Computed values

CH$_{5}$N$_{3}$ in P2$_{1}$2$_{1}$2$_{1}$; HSE06 hybrid DFT; calculated least direct gap: 5.99 eV; calculated band gap with spin-orbit coupling: 5.93 eV
Na4(O2)F6 in P-1; HSE06 hybrid DFT; calculated least direct gap: 1.51 eV; calculated band gap with spin-orbit coupling: 1.43 eV
CaPtO$_{3}$ in P6$_{3}$22; HSE06 hybrid DFT; calculated least direct gap: 4.06 eV; calculated band gap with spin-orbit coupling: 3.56 eV; calculated least direct gap with spin-orbit coupling: 3.80 eV
Cs$_{2}$LiVF$_{6}$ in C2/m; HSE06 hybrid DFT; calculated least direct gap: 3.62 eV
Ra$_{2}$CeIrO$_{6}$ in Fm-3m; HSE06 hybrid DFT; calculated least direct gap: 1.36 eV
Cs$_{3}$CaCu$_{2}$F$_{9}$ in P-3m1; HSE06 hybrid DFT; calculated least direct gap: 3.42 eV
Zn$_{2}$SiTe$_{4}$ in I-42m; HSE06 hybrid DFT; calculated least direct gap: 2.30 eV; calculated band gap with spin-orbit coupling: 1.67 eV; calculated least direct gap with spin-orbit coupling: 2.24 eV
BeSn$_{2}$F$_{6}$ in C2/c; r2SCAN+rVV10; calculated least direct gap: 4.63 eV; calculated band gap with spin-orbit coupling: 4.47 eV
As$_{4}$S$_{4}$ in C2/c; r2SCAN+rVV10; calculated least direct gap: 2.03 eV
Sr$_{6}$ScGa(BO$_{3}$)$_{6}$ in R-3; HSE06 hybrid DFT; calculated least direct gap: 6.83 eV; calculated band gap with spin-orbit coupling: 6.73 eV
BaIn$_{2}$Se$_{4}$ in Fddd; HSE06 hybrid DFT; calculated least direct gap: 2.67 eV; calculated band gap with spin-orbit coupling: 2.54 eV; vs experimental value: band gap 2.62 eV (single crystal, 11 K, optical energy gap)
MgMo$_{2}$O$_{4}$ in Fd-3m; HSE06 hybrid DFT; calculated least direct gap: 2.71 eV
C$_{2}$H$_{4}$N$_{8}$O$_{2}$Rb$_{2}$ in P2$_{1}$/c; r2SCAN+rVV10; calculated least direct gap: 4.76 eV
MgSeO$_{4}$ in I-4; r2SCAN meta-GGA; calculated least direct gap: 5.02 eV
NdNpO4 in R-3m; r2SCAN meta-GGA (remark: 4f levels left out); calculated least direct gap: 0.67 eV
RbHgFe$_{2}$Cl$_{8}$ in C2/m; HSE06 hybrid DFT; calculated least direct gap: 1.39 eV; calculated band gap with spin-orbit coupling: 0.89 eV
RbBrF$_{2}$ in R-3m; HSE06 hybrid DFT; calculated least direct gap: 4.71 eV; calculated band gap with spin-orbit coupling: 4.46 eV; calculated least direct gap with spin-orbit coupling: 4.55 eV
Ag$_{2}$CdSnBr$_{6}$ in R3; HSE06 hybrid DFT; calculated least direct gap: 3.32 eV; calculated band gap with spin-orbit coupling: 2.92 eV; calculated least direct gap with spin-orbit coupling: 3.24 eV
Cs$_{2}$Ga$_{2}$TeS$_{3}$ in Cm; HSE06 hybrid DFT; calculated least direct gap: 3.63 eV; calculated band gap with spin-orbit coupling: 3.21 eV; calculated least direct gap with spin-orbit coupling: 3.53 eV
AgBiSe$_{2}$ in R-3m; r2SCAN+rVV10; calculated least direct gap: 1.81 eV; calculated band gap with spin-orbit coupling: 0.82 eV; vs experimental value: AgBiSe2 (P-3m1): band gap 0.6 eV (at an unstated temperature)
ferroelectric RbH$_{2}$PO$_{4}$; r2SCAN meta-GGA; calculated least direct gap: 6.03 eV
Sr$_{3}$YIrO$_{6}$ in R-3c; HSE06 hybrid DFT; calculated least direct gap: 3.91 eV; calculated band gap with spin-orbit coupling: 3.68 eV; calculated least direct gap with spin-orbit coupling: 3.75 eV
K$_{2}$CuPt$_{2}$O$_{6}$ in C2/m; HSE06 hybrid DFT; calculated least direct gap: 3.40 eV; calculated band gap with spin-orbit coupling: 3.39 eV
CaLa2ZrO6 in R-3; HSE06 hybrid DFT; calculated least direct gap: 5.97 eV; calculated band gap with spin-orbit coupling: 5.91 eV